DFT results

LDA run on SnGeSiN4 [P21/m] finished: a = 8.089 angstrom, unit cell dimension b = 3.101 angstrom, lattice parameter c = 8.202 angstrom, ρ = 5.108 g/cc, ⟨d_NN⟩ = 1.798 angstrom, β angle of the conventional unit cell = 119.5 degrees
PBE run on Nb2CN [P-3m1], P-3m1 order with 8% unlike pairs finished: electronic DOS in a window of about ±0.4 eV centered on the Fermi energy = 0.390 states/eV per atom
HSE06 run on Bi1 Ge2 Sb1 Te5 [R3m, rhombohedral] (remark: doubtful: the step to a band edge, which was taken from another method's bands, may not hold here) finished: computed direct band gap = 0.443 eV
PBE run on In1 Nb2 S4 Sc1 Se4, 2D form, in-plane ε_xx = ε_yy = +1% finished: electronic DOS in a window of about ±0.2 eV centered on the Fermi energy = 0.165 states/eV per atom, strain energy = 0.917 meV/atom, average in-plane stress σ_2D (+ tensile, − compressive) = 0.495 N/m
PBEsol run on Ga-III [I4/mmm, tetragonal] finished: electronic DOS in a window of about ±0.2 eV centered on the Fermi energy = 0.379 states/eV per atom, average Fermi velocity = 16.44 10⁵ m/s
HSE06@PBE run on alpha-Ga2O3 [R-3c, rhombohedral] finished: computed direct band gap = 4.223 eV [experiment: smallest direct gap 5.32 eV (corundum)]
rigid-ion Morse (force field) run on BaTiSi3O9 [P-6c2], -1% biaxial strain in the (10-10) plane finished: V/N = 13.6 A^3/atom [experiment: unstrained BaTiSi3O9 (P-6c2): volume 13.31 Å³/atom (diffraction)]
PBE run on Ba1 O6 Ti3 [P4/mmm, tetragonal] finished: electronic DOS in a window of about ±0.2 eV centered on the Fermi energy = 0.369 states/eV per atom, spin polarization near the Fermi level = 54.31 %, largest on-site spin moment = 1.039 μB
revPBE run on K1 Nb1 Se3 [R3m, rhombohedral] finished: V/N = 29.2 A^3/atom
PBE run on Cr1 Nb1 O6 Pb1 Sr1 [F-43m, cubic], ε_biax = -2.25% in the (001) plane, all other strains zero finished: ⟨d_NN⟩ = 2.109 angstrom, shortest Pb nearest-neighbour distance = 2.753 angstrom, longest Pb–X distance (X = first-shell neighbor) = 2.785 angstrom
r²SCAN run on Hg1 Na1 P1 [P6_3mc, hexagonal] finished: heat of formation = -0.26 eV/atom
PBEsol run on As1 Hg1 K2 [P6_3/mmc, hexagonal], ε_biax = +2% in the (10-10) plane, all other strains zero finished: electronic DOS in a window of about ±0.2 eV centered on the Fermi energy = 0.645 states/eV per atom, strain energy = 1.720 meV/atom, mean in-plane stress σ_∥ (positive = tensile) = 0.644 GPa
PBEsol run on Ba1 Co2 La1 O6 [P4/mmm, tetragonal], ε_biax = +2% in the (001) plane, all other strains zero (remark: doubtful) finished: magnetic moment = 0.44 μB per atom [experiment: unstrained Ba0.5La0.5CoO3 (P4/mmm): saturation moment per atom 0.4 μB (5 K, SQUID magnetometry)]
LDA run on O3 Sn1 Sr1 [P4/mbm, tetragonal] finished: V/N = 12.9 A^3/atom [experiment: O3 Sn1 Sr1 (Pnma): volume 13.07 Å³/atom (diffraction)]
PW91 run on Mn1 Ni1 Pd1 Pt1 [Pmmm, orthorhombic] finished: magnetic moment = 1.25 μB per atom
PBE run on C1 Si1 [P6_3mc, hexagonal], ε_biax = +1% in the (0001) plane, all other strains zero finished: computed direct band gap = 3.071 eV [experiment: unstrained C1 Si1 (cubic, F-43m): smallest direct gap 6.0 eV (300 K)]
LAK run on BaSrZr2O6 [P4/mmm] finished: V/N = 14.9 A^3/atom
PW91 run on Ag3 Pt1 [Pm-3m, cubic], (001) biaxial strain, ε = +2.25% finished: average Fermi velocity = 8.799 10⁵ m/s, strain energy = 3.655 meV/atom, mean in-plane stress σ_∥ (positive = tensile) = 1.699 GPa
PBEsol run on In1 S1 [P6_3/mmc, hexagonal] finished: heat of formation = -0.42 eV/atom [experiment: In1 S1 (Pnnm): formation enthalpy -138.1 kJ/mol (298.15 K)]
PBE run on CoZnO2 [R-3m], started as R-3m (remark: not the ground state) finished: ρ = 6.584 g/cc, ⟨d_NN⟩ = 2.145 angstrom, a = 2.989 angstrom, lattice parameter c = 15.29 angstrom, minimum Co–neighbor distance d_min = 2.145 angstrom
MACE-MPA-0 (machine-learned potential) run on C3 Cr1 Mo1 Ta1 [P3m1, trigonal], (0001) biaxial strain, ε = +1% finished: V/N = 10.2 A^3/atom
MACE-MPA-0 (machine-learned potential) run on Cr1 Mo2 N6 W3 [C2/m, monoclinic] finished: V/N = 9.8 A^3/atom
PBEsol run on Cu1 O3 Ta1 [R-3c, rhombohedral] (remark: doubtful) finished: directionally averaged hole effective mass (harmonic mean) = 3.462 m₀
r²SCAN run on Ti3V2N5 [Immm] finished: longest V–X distance (X = first-shell neighbor) = 2.102 angstrom